- B2 ScAg, +3% [001] uniaxial strain, lateral dimensions fixed: PET-OMAD-S (machine-learned potential) (remark: without LO-TO splitting) highest zone-center phonon frequency 162 cm-1
- ordered Ga0.25Al0.75N (space group No. 166): PBEsol theoretical band gap 3.06 eV; vs observed: Ga0.25Al0.75N (alloy, wurtzite, P63mc): band gap 5.25 eV (film, 300 K, deep-UV photoluminescence)
- defect chalcopyrite cadmium gallium telluride (space group No. 82): PBEsol elastic constant C33 47.32 GPa, elastic constant C44 25.33 GPa, Poisson's ratio (Hill average) 0.260, longitudinal speed of sound in a polycrystal 3.059 km/s, transverse speed of sound in a polycrystal 1.742 km/s, elastic Debye temperature 182.7 K
- zinc-blende ZnTe, +1% (001) biaxial strain: LDA hole mass (harmonic mean over directions) 0.176 m_e, energy relative to the unstrained cell 1.184 meV/atom, mean in-plane stress, positive in tension 0.699 GPa; vs observed: unstrained ZnTe (zinc blende, F-43m): hole mass 0.6 m_e (single value)
- ordered Sn0.5Ge0.5O2 (space group No. 119), -3% (100) biaxial strain: rigid-ion Morse (force field) energy relative to the unstrained cell 25.79 meV/atom, mean in-plane stress, positive in tension -12.61 GPa
- rhombohedral antimony, +2% (0001) biaxial strain: PBEsol (remark: without LO-TO splitting) highest zone-center phonon frequency 131 cm-1; vs observed: Sb (R-3m): highest zone-centre phonon 150 cm⁻¹ (at room temperature, by Raman spectroscopy, on crystalline antimony of 99.999% purity)
- fluorite-type mercuric fluoride, at a pressure of 3 GPa: PBEsol volume 13.9 Å³/atom; vs observed: HgF2 (Fm-3m) at ambient pressure: volume 14.17 Å³/atom (diffraction)
- WP (tungsten phosphide) (space group No. 187): PBEsol resistivity times mean free path, ρλ (in the basal plane) 11.89 10⁻¹⁶ Ω m², resistivity times mean free path, ρλ (along c) 8.026 10⁻¹⁶ Ω m²
- BaPb2As2 (space group No. 164): PET-MAD-S 1.6 (machine-learned potential) (remark: without LO-TO splitting) highest zone-center phonon frequency 148 cm-1
- hexagonal silver oxide: r2SCAN phonon-limited resistivity at 300 K 36.9 μΩ cm
- C15 Laves phase TaV2, at a pressure of 6 GPa: r2SCAN (remark: doubtful) phonon-limited resistivity at 300 K 102.4 μΩ cm
- Ta3HfC4 (space group No. 139): PBE density of states within about 0.2 eV of the Fermi level 0.282 states/eV per atom
- Pd2Si (palladium silicide) (space group No. 225): PBEsol bulk modulus 182 GPa
- zinc-blende aluminum phosphide (space group No. 216): PBEsol on HSE06 bands with spin–orbit coupling electron mobility at 300 K (mean over directions) 518.4 cm²/(V s), hole mobility at 300 K (mean over directions) 97.10 cm²/(V s); vs observed: electron mobility 80 cm²/(V s) (zincblende, 300 K, intrinsic)
- ordered Ga0.75Al0.25As (space group No. 115): HSE06@PBE theoretical smallest direct gap 1.574 eV; vs observed: Ga0.75Al0.25As (alloy, F-43m): band gap 1.81 eV (film, 300 K, direct, reflectivity)
- NaTl-type lithium aluminide: PET-OMat-S (machine-learned potential) volume 15.9 Å³/atom